{"formula": "orthorhombic PSBr", "sg": "Ama2", "xc": "r2SCAN+D4", "ΔHf [eV per atom]": -0.26}
{"formula": "orthorhombic WOsBe", "sg": "Ima2", "xc": "DFT (r2SCAN)", "ΔHf [eV per atom]": -0.24}
{"formula": "RbVB2O6", "sg": "Pmn21", "xc": "DFT (r2SCAN)", "ΔHf [eV per atom]": -2.54}
{"formula": "tetragonal KCdSb", "sg": "P4/nmm", "xc": "DFT (r2SCAN)", "ΔHf [eV per atom]": -0.53}
{"formula": "ZrTe2Br2", "sg": "C2/m", "xc": "r2SCAN+rVV10", "ΔHf [eV per atom]": -1.10}
{"formula": "Cr2S3", "sg": "C2/m", "xc": "r2SCAN+rVV10", "ΔHf [eV per atom]": -1.02, "experimental value": "Cr2S3 (phase not stated): formation enthalpy = -432.3 kJ/mol (298.15 K)"}
{"formula": "Ir2Ga3", "sg": "P-3m1", "xc": "r2SCAN+rVV10", "ΔHf [eV per atom]": -0.40}
{"formula": "tetragonal YOI", "sg": "P4/nmm", "xc": "vdW-DF3-opt2", "ΔHf [eV per atom]": -2.89}
{"formula": "monoclinic PbV₂O₆", "sg": "Cm", "xc": "r2SCAN+rVV10", "ΔHf [eV per atom]": -2.29, "experimental value": "PbV2O6 (Pnma): formation enthalpy = -1842 kJ/mol (room-temperature solution calorimetry)"}
{"formula": "monoclinic Bi₄HgS₂I₂", "sg": "C2/m", "xc": "r2SCAN+D4", "ΔHf [eV per atom]": -0.27}
{"formula": "rhombohedral Cs₂RbAg₃As₂", "sg": "R3̄m", "xc": "r2SCAN+rVV10", "ΔHf [eV per atom]": -0.41}
{"formula": "Sr2Pt4As3", "sg": "I-4m2", "xc": "DFT (r2SCAN)", "ΔHf [eV per atom]": -0.91}
{"formula": "orthorhombic Sc₅Zr₅Si₆", "sg": "Amm2", "xc": "DFT (r2SCAN)", "ΔHf [eV per atom]": -0.84}
{"formula": "CsZnNbTe4", "sg": "I-4", "xc": "DFT (r2SCAN)", "ΔHf [eV per atom]": -0.69}
{"formula": "Ba2ZnO2I2", "sg": "C2/m", "xc": "r2SCAN+rVV10", "ΔHf [eV per atom]": -2.24}
{"formula": "rhombohedral YAlBr₆", "sg": "R3", "xc": "r2SCAN+rVV10", "ΔHf [eV per atom]": -1.67}
{"formula": "orthorhombic YThB₂N₂", "sg": "Amm2", "xc": "DFT (r2SCAN)", "ΔHf [eV per atom]": -1.38}
{"formula": "hexagonal SrRh₃B₂", "sg": "P6/mmm", "xc": "DFT (PBEsol)", "ΔHf [eV per atom]": -0.57}
{"formula": "tetragonal Mg₃CuIn₂", "sg": "P4/mmm", "xc": "DFT (r2SCAN)", "ΔHf [eV per atom]": -0.10}
{"formula": "HgCo2O4", "sg": "Fd-3m", "xc": "r2SCAN+U", "ΔHf [eV per atom]": -0.95}
{"formula": "orthorhombic PbS", "sg": "Cmcm", "xc": "DFT (PBEsol)", "ΔHf [eV per atom]": -0.51, "experimental value": "PbS (Fm-3m): formation enthalpy = -100.4 kJ/mol, or -0.5203 eV/atom (298 K)"}
{"formula": "Heusler ErAg₂In", "xc": "DFT (r2SCAN)", "ΔHf [eV per atom]": -0.41}
{"formula": "ZrGaAlSi", "sg": "I4/mmm", "xc": "DFT (r2SCAN)", "ΔHf [eV per atom]": -0.41}
{"formula": "tetragonal BaAuSn₃", "sg": "I4mm", "xc": "DFT (r2SCAN)", "ΔHf [eV per atom]": -0.56}